Calculated properties

tetragonal Al$_2$SnSe (110) (I$\bar{4}$2d, no. 122) was studied in DFT-r2SCAN, where its specific surface energy equals 0.6 J/m2.
Within DFT-r2SCAN, ScTaO4 (I41md) is found to have a static dielectric constant ε$_0$ of 39.
triclinic V$_3$SbO$_{10}$ (P1, no. 1) was studied in DFT-HSE06, where its calculated band gap equals 3.3 eV.
tetragonal Mg$_6$Zr$_2$Zn (I4/mmm, no. 139) was studied in r2SCAN+rVV10, where its ΔH$_f$ equals 0.0 eV/atom.
Within DFT-r2SCAN, rhombohedral Tl$_3$Ta$_4$O$_{12}$ (R$\bar{3}$m, no. 166) is found to have a total magnetic moment per atom of 0.0 Bohr magnetons per atom.
Within r2SCAN+D4, with independent particles, trigonal Sb$_2$Se (P$\bar{3}$m1, no. 164) is found to have an Im(ñ) of the film at 193 nm of 1.58 and a real part of the film's complex refractive index at 193 nm of 0.82.
Within a fit to the RPA's screening (on r2SCAN's bands), BeSeO4 (I-4) is found to have a reciprocal screening length of 1.38 Å⁻¹.
tetragonal SmPd5Ag4 (P4/mmm) was studied in DFT-r2SCAN, where its unscreened plasma frequency ω$_p$ from the r²SCAN functional equals 3.86 eV, its line resistivity at 8 nm linewidth and 300 K (square cross-section, r2SCAN) equals 26.3 micro-ohm cm, its phonon-limited resistivity at 77 K from the Ziman formula (r2SCAN) equals 1.57 micro-ohm cm, its r2SCAN Drude scattering time τ at 300 K equals 38.8 fs, its phonon-limited (1/ρ)(dρ/dT) at T = 300 K from r2SCAN equals 0.350 % per K and its resistivity anisotropy ρ$_{max}$/ρ$_{min}$ (r2SCAN) equals 1.82.
Within DFT-HSE06, tetragonal Hf$_3$Zr$_4$TiO$_{16}$ (I$\bar{4}$m2, no. 119) is found to have a calculated band gap including spin-orbit coupling of 5.27 eV.
Within DFT-r2SCAN, tetragonal Mn$_5$FeAs$_4$ (P$\bar{4}$m2, no. 115) is found to have a volumetric mass density of 5.26 g/cm3, a decomposition energy ΔE$_d$ (compound minus competing phases) of 93 meV/atom, a cohesive energy of 3.53 eV/atom and a D(E$_F$) of 0.23 per eV per atom.
CuAlTe2 (I-42d) was studied in DD-r2SCANH with spin-orbit coupling, where its DD-r²SCANH direct–fundamental gap difference E$_g$,dir − E$_g$ equals 0.02 eV.
orthorhombic InNbO$_2$F$_2$ (Pca2$_1$, no. 29) was studied in DFT-HSE06, where its calculated direct gap E$_g$^dir equals 3.11 eV.
Within DFT-r2SCAN, tetragonal ScNi$_2$B$_2$C (210) (P4/mmm, no. 123) (no spin) is found to have a specific surface energy of 0.5 J/m2.
Within DFT-r2SCAN, triclinic Ca$_2$PbTi$_2$Ta$_2$O$_{12}$ (P1, no. 1) is found to have a volumetric mass density of 6.58 g/cm3, a decomposition energy ΔE$_d$ (compound minus competing phases) of 48 meV/atom and a cohesive energy of 6.58 eV/atom.
orthorhombic OF$_2$ (Aea2, no. 41) was studied in HSEsol, where its atomic volume equals 20 A^3/atom.
When MnSi (P213) is measured, the volume is 11.82 Å³/atom (diffraction). Within DFT-r2SCAN, tetragonal MnSi (P4/mmm, no. 123) is found to have an atomic volume of 11 A^3/atom.
Within r2SCAN+rVV10, monoclinic ordered Cs$_2$Te$_{1.5}$S$_{1.5}$ (111) (P2$_1$/m, no. 11) is found to have a specific surface energy of 0.3 J/m2.
Ag2GaAlSe4 (I-4) was studied in r2SCAN+rVV10, where its volumetric mass density equals 5.35 g/cm3, its decomposition energy ΔE$_d$ (compound minus competing phases) equals 1 meV/atom and its cohesive energy equals 3.60 eV/atom.
orthorhombic Na$_2$ZnI$_4$ (Pnma, no. 62) was studied in r2SCAN+rVV10, where its rigidity modulus equals 6 GPa and its tensile modulus equals 17 GPa.
Within DFT-r2SCAN, orthorhombic Li$_2$HgSiSe$_4$ (Pmn2$_1$, no. 31) (carriers: holes, per-atom: 0.05) is found to have a r2SCAN superconducting transition temperature at a doping of 0.05 holes per atom of 1.1 K, a r2SCAN superconducting transition temperature from anisotropic theory with 0.05 holes per atom of 1.2 K, a r2SCAN electron-phonon coupling constant λ at a doping of 0.05 holes per atom of 0.54 and a r2SCAN ω$_{ln}$ for hole doping of 0.05 per atom of 8.5 meV.
Within AMSET (on r2SCAN's bands), orthorhombic Bi$_2$GeO$_5$ (Cmc2$_1$, no. 36) (wavelength: 355, thickness: 2000, diameter: 80, bias: 5, gap: HSE06, bands: semilocal, shift: -0.45) (remark: with an input set by hand) is found to have a μ$_e$ in the photodiode of 14.8 cm²/(V s) and a mobility μ$_p$ of holes in the photodiode material of 2.2 cm²/(V s).
Within HSE06, intrinsic part, bands filled at 300 K, Bi4Te (P-3m1) is found to have a HSE06 SHC of 768 ħ/e S/cm and an unconventional spin Hall conductivity (HSE06, spin polarisation along the spin flow) of 232 ħ/e S/cm.
tetragonal Mo$_3$Sb$_5$Te$_2$ (I4/mmm, no. 139) was studied in DFT-HSE06, where its calculated band gap equals 1.1 eV.
Within DFT-r2SCAN, orthorhombic LuMgHf$_2$N$_4$ (Imma, no. 74) is found to have a total magnetic moment per atom of 0.0 Bohr magnetons per atom.